Computed values

We ran GGA-PBE on alpha-ThSi2-type LaSi2 [I41/amd] (+2.25% shear strain between [110] and [001]) and found that its density of electronic states g(E) within roughly 0.2 eV on either side of the Fermi level is 0.501 states/eV per atom, its E(ε) − E(0) is 1.471 meV per atom and its stress in shear is 0.944 GPa. We ran r2SCAN+rVV10 on BiI [F-43m] and found that its atomic volume is 51.5 Å³ per atom. In the lab, BiI (C2/m) shows a volume of 39.78 Å³/atom (diffraction). When Sc2InGaO6 [Cm] is calculated with HSE, the calculated E$_{g}$ (direct) is 5.249 eV. We ran SevenNet-l3i5 (machine-learned potential) on Ga7P2As5 [R3m] and found that its formation energy from the elements is -0.36 eV atom⁻¹. We ran PBE+D3(BJ) on PbSiP2 [P3m1] (+1.6% biaxial strain in the (0001) plane) and found that its perpendicular strain ε$_{⊥}$ along the (0001) normal is -0.497 %. When GeSi5N8 [Pm] (+2.4% biaxial strain in the (010) plane, other dimensions held) is calculated with MACE-MPA-0 (machine-learned potential), the E(ε) − E(0) is 20.41 meV per atom and the average in-plane stress (tensile positive) is 11.82 GPa. We ran PBEsol0 on SnSi$_{2}$C$_{3}$ [P3m1] ((0001) plane strained biaxially by -1%) and found that its calculated bandgap energy is 1.73 eV. When CsS$_{2}$O$_{6}$ [R-3m] is calculated with GGA-PBE, the orientationally averaged effective hole mass (harmonic average) is 0.843 mₑ, the shear modulus (VRH average) is 58.19 GPa, the modulus of elasticity (Hill average) is 150.5 GPa, the C$_{11}$ is 238.4 GPa and the C$_{12}$ is 49.01 GPa. When SrPbCuO3 [Imm2] (at 2.5 GPa) is calculated with GGA-PBEsol, the longest Sr–neighbour distance in the first coordination sphere is 2.615 Å and the (V − V$_{0}$)/V$_{0}$ is -2.209 %. When ordered Si$_{0.5}$Ge$_{0.25}$Sn$_{0.25}$ [P-4m2] ((110) plane strained biaxially by +0.5%) is calculated with r²SCAN (remark: without LO-TO splitting), the highest optical phonon frequency at Γ is 379 cm^-1. When Al5GaN4As2 [P31m] is calculated with GGA-PBEsol (remark: without LO-TO splitting), the highest optical phonon frequency at Γ is 719 cm^-1. When B2 NiMn (at 10 GPa) is calculated with rSCAN, the calculated bandgap energy is 0.00 eV. Measurements on NiMn (L1_0, P4/mmm) at ambient pressure find a band gap of 0 eV (a metal, no gap). When vacancy-ordered double perovskite Cs$_{2}$SnI$_{6}$ (uniaxial strain ∥ [001]: +1%) is calculated with PBE+D3(BJ), the atomic volume is 44.6 Å³ per atom. When unstrained Cs2SnI6 (Fm-3m) is measured, the volume is 43.67 Å³/atom (293 K, diffraction). We ran LDA on La$_{2}$O$_{2}$Se [P-3m1] (uniaxial strain ∥ [0001]: +1%) and found that its calculated E$_{g}$ (direct) is 2.308 eV. We ran rigid-ion Morse (force field) on ZrTiO4 [Pmn21] (+1.6% biaxial strain in the (010) plane) and found that its E(ε) − E(0) is 5.019 meV per atom and its average in-plane stress (tensile positive) is 2.555 GPa. When TbCo₆Ga₆ [Immm, orthorhombic] is calculated with GGA-PBE, the atomic volume is 13.7 Å³ per atom. When stannite-type Cu$_{2}$CdSnSe$_{4}$ ((001) plane strained biaxially by +1%) is calculated with LDA, the atomic volume is 23.6 Å³ per atom. Measurements on unstrained Cu2CdSnSe4 (I-42m) find a volume of 24.26 Å³/atom (diffraction). We ran MACE-MPA-0 (machine-learned potential) on ZrNb$_{2}$MoN$_{4}$ [P2/m] (uniaxial strain ∥ [010]: -1.6%) and found that its E(ε) − E(0) is 3.569 meV per atom and its uniaxial stress (+ tensile, − compressive) is -6.566 GPa. When ZrSSe [P-3m1] is calculated with LDA, the K$_{0}$ is 40 GPa. We ran r²SCAN on BaSrRuHfO6 [F-43m] (remark: doubtful: it includes the strain energy of another functional's geometry) and found that its formation energy from the elements is -2.89 eV atom⁻¹. We ran PBE+D3 on ordered AlTe$_{0.25}$Se$_{0.5}$S$_{0.25}$ [P3m1] and found that its orientationally averaged effective hole mass (harmonic average) is 0.314 mₑ. We ran PET-MAD-S 1.6 (machine-learned potential) on Nb$_{3}$V$_{2}$CN$_{4}$ [Amm2] ((010) plane strained biaxially by +1.5%) and found that its atomic volume is 10.4 Å³ per atom. When CsTlCl$_{2}$ [P-3m1] is calculated with GGA-PBEsol, the electron effective mass is 0.41 mₑ. When Mg$_{2}$Ge [Fm-3m] (fixed Mg$_{2}$Sn cell) is calculated with r²SCAN, the calculated bandgap energy is 0.54 eV. In the lab, unstrained Mg2Ge (Fm-3m) shows a band gap of 0.55 eV (polycrystal, thermal gap, extrapolated to 0 K).